Simulation summary

Hf2Zr3N5 (R-3m) by DFT-PBE => DOS near EF (about ±0.2 eV) 0.338 states/eV per atom
Y2AlBN4 (Pm) by PET-OMat-S (machine-learned potential) => lowest ω_opt(Γ) (< 0 if imaginary) -554.9 cm-1
Mg14InSb (P-6m2) by MACE-MPA-0 (machine-learned potential) => B0 39 GPa
ScGe2SbTe5 (P3m1) by PBE0 => calculated minimum direct band gap 1.258 eV
Pt2Ge (Pnma) by DFT-PBE (remark: doubtful: it includes the strain energy of another functional's geometry) => ΔHf -0.33 eV atom⁻¹
Au2PdSn3 (P-3m1) by MACE-MPA-0 (machine-learned potential) => lowest ω_opt(Γ) (< 0 if imaginary) 28.39 cm-1
Ti2SiTe6 (C2/m), biaxially strained by +2% in the (001) plane, cell otherwise fixed by PBE+D3(BJ) => calculated band gap 0.00 eV
Sn2GeSi5 (Cm) by MACE-MPA-0 (machine-learned potential) => B0 65 GPa
Ga2AlP2N (P3m1) by DFT-PBEsol => mean atomic volume 17.1 Å³/atom
Ag2CuSn (Pmm2) by DFT (LDA) => mean atomic volume 16.2 Å³/atom
MgTi2O4 (I4/mmm) by SevenNet-0 (machine-learned potential) (remark: without LO-TO splitting) => highest phonon wavenumber at q = 0 (without LO–TO splitting) 846 cm-1
Ce2MnN2Cl2 (I4/mmm), +1% uniaxial strain along [001] by MACE-MPA-0 (machine-learned potential) => strain-induced change in total energy 0.193 meV per atom, uniaxial normal stress (compression negative) 0.285 GPa
NaO (sodium peroxide) (P-62m) by DFT-PBEsol => mean atomic volume 12.3 Å³/atom [experiment: volume 12.40 Å³/atom (diffraction)]
Ge3Si5 (P3m1), -2% biaxial strain in the (0001) plane by DFT-PBE => strain-induced change in total energy 11.19 meV per atom, mean in-plane stress (negative in compression) -4.263 GPa
LiVTe3O12 (P2) by DFT (r2SCAN) => largest single-site spin moment (m_max) 0.000 Bohr magnetons
Ni4GeSi (P-6) by DFT-PBEsol => DOS near EF (about ±0.4 eV) 0.408 states/eV per atom
Pd4Au3Ag2Sn3 (P-3m1), (11-20) biaxial strain, ε = +1.2% by PET-OMat-S (machine-learned potential) => mean atomic volume 18.3 Å³/atom
SrTaNb2O6 (Amm2) by DFT-PBE (remark: doubtful: it includes the strain energy of another functional's geometry) => ΔHf -2.31 eV atom⁻¹
BaZr3O6 (P4/mmm) by PBE+U => calculated band gap 0.00 eV
SiGe (Pm) by MACE-MPA-0 (machine-learned potential) => mean atomic volume 21.7 Å³/atom
In2NAs (R3m), (0001) biaxial strain, ε = -3% by DFT (r2SCAN) (remark: doubtful) => mean Fermi speed 4.261 10⁵ m/s
NaCdHBr2 (Pmmm) by DFT-PBEsol => lowest ω_opt(Γ) (< 0 if imaginary) 49.95 cm-1
BaIr2P2 (I4/mmm) by DFT (LDA) => DOS near EF (about ±0.2 eV) 0.517 states/eV per atom
CaMg2Bi2 (P-3m1) by DFT-PBE => mean atomic volume 30.7 Å³/atom [experiment: volume 29.76 Å³/atom (diffraction)]